Within r²SCAN+rVV10, NbAlSe2I5 (C2/m) is found to have a formation energy per atom of -0.69 eV/atom.
Ag$_4$CdGe$_2$S$_7$ (Cc) was studied in DFT (r2SCAN), where its bulk modulus B equals 53 GPa.
Within hybrid DFT (HSE06), CH$_3$NH$_3$TlGe$_2$Cl$_6$ (P1) (carriers: holes) is found to have a smallest principal hole effective mass (HSE06) of 0.42 m_0, a maximum effective mass of holes over all directions with the HSE06 hybrid functional of 1.39 m_0, an assured m*$_{DOS}$,h (HSE06) of 0.78 m_0, a hole Fermi surface complexity factor (HSE06) of 1.1, an assured N$_v$*K* for holes (HSE06) of 1.1 and a smallest HSE06-calculated vertical energy distance from the hole band to the next band near the VB edge of 0.78 eV.
Within DFT (PBEsol), Ti$_4$Al$_2$Bi (P4/nmm) is found to have an area-averaged γ of the equilibrium crystal shape (ECS) of 1.18 J/m^2, a proportion of the equilibrium particle surface occupied by the dominant facet type of 46 %, a flatness of the Wulff construction of 2.11, an elongation of the equilibrium crystal shape of 1, a sphericity of the Wulff shape of 0.84 and a ΔE$_f$ (5 nm particle) of -0.130 eV/atom.
Within DFT (r2SCAN), Mn$_2$Fe$_2$BSb$_2$ (I4/m) is found to have a net magnetic moment μ of 1.52 Bohr magnetons per atom.
Within r²SCANh, FeSi-type RuSi (P213) is found to have a computed smallest direct band-gap energy E$_g$,dir of 0.83 eV, a computed band gap with SOC of 0.64 eV, a volumetric mass density of 8.32 g/cm^3 and a formation energy ΔE$_{cp}$ relative to the most competing phases of -93 meV per atom. When RuSi (P213) is measured, the band gap is 0.31 eV (activated resistivity) and the density is 8.25 g/cm³ (FeSi type).
Within r²SCAN+rVV10, chalcopyrite In$_{0.5}$Ga$_{0.5}$As is found to have a computed smallest direct band-gap energy E$_g$,dir of 0.51 eV. Measurements on In0.5Ga0.5As (alloy, F-43m) find a band gap of 0.75 eV.
CoRhGa$_2$ (P4/mmm) was studied in DFT (r2SCAN), where its volumetric mass density equals 9.88 g/cm^3, its formation energy ΔE$_{cp}$ relative to the most competing phases equals 7 meV per atom, its atomization energy per atom equals 4.41 eV/atom and its density of states at the Fermi level equals 0.34 per eV per atom.
TiZnAl$_{17}$As$_{19}$ (P1) was studied in r²SCAN+rVV10, where its rigidity modulus equals 40 GPa and its tensile modulus equals 101 GPa.
Ta$_7$Se$_4$S$_9$ (R3) was studied in r²SCAN+rVV10, where its volumetric mass density equals 8.02 g/cm^3, its formation energy ΔE$_{cp}$ relative to the most competing phases equals 2 meV per atom, its atomization energy per atom equals 6.00 eV/atom and its density of states at the Fermi level equals 0.31 per eV per atom.
YTaN$_2$ (P6$_3$/mmc) was studied in DFT (r2SCAN), where its formation energy per atom equals -1.64 eV/atom.
Ni2Te3O8 (C2/c) was studied in r²SCAN+U, where its net magnetic moment μ equals 0.00 Bohr magnetons per atom.
The (112) surface of Ni2B (I4/mcm) (no spin) was studied in DFT (r2SCAN), where its WF equals 4.88 eV.
Zr$_{10}$N$_{11}$ (P-3m1) was studied in DFT (r2SCAN), where its net magnetic moment μ equals 0.00 Bohr magnetons per atom.
Within DFT (r2SCAN), a Ni$_2$CuZn$_2$Ga(001) slab (P4/mmm) (no spin) is found to have a surface energy of 1.54 J/m^2.
Hf$_4$ZnPb$_2$ (Cmmm) was studied in r²SCAN+rVV10, where its volume equals 22.9 Å^3/atom.
a MnP-type platinum silicide(011) slab (slab: large) was studied in DFT (r2SCAN), where its energy of hydrogen adsorption with the regularized-restored SCAN (r²SCAN) functional equals -0.81 eV.
Within r²SCAN+rVV10, with faces that a learned potential relaxed and DFT didn't, Sn4Sb3 (R-3m) is found to have a formation energy of a 5 nm nanoparticle from MLIP-relaxed slabs (no DFT relaxation) of 0.127 eV/atom.
NaGdTi16Ge14O48 (P1, triclinic) was studied in r²SCAN+U+rVV10, where its volume equals 13.3 Å^3/atom.
Within r²SCAN+U, CuMg$_{12}$Ni$_4$ScO$_{18}$ (P4/nmm) is found to have a bulk modulus B of 173 GPa.
Within r²SCAN+rVV10, the (11-20) surface of ZnTcO3F3 (R3) is found to have a χ (semilocal DFT) of 6.41 eV and an E$_{vac}$ − E$_{VBM}$ (semilocal DFT) of 9.10 eV.
Within r²SCAN+rVV10, CdMn$_2$FeTe$_4$ (I-42m) is found to have a volumetric mass density of 5.29 g/cm^3, a formation energy ΔE$_{cp}$ relative to the most competing phases of 68 meV per atom and an atomization energy per atom of 3.27 eV/atom.
Na$_{24}$AuV$_7$Cl$_{48}$ (C2/m) was studied in hybrid DFT (HSE06), where its computed band gap equals 2.04 eV.
The (10-14) surface of Sc6Cu6Be14Zn3 (R-3m) was studied in DFT (r2SCAN), where its surface energy equals 1.97 J/m^2.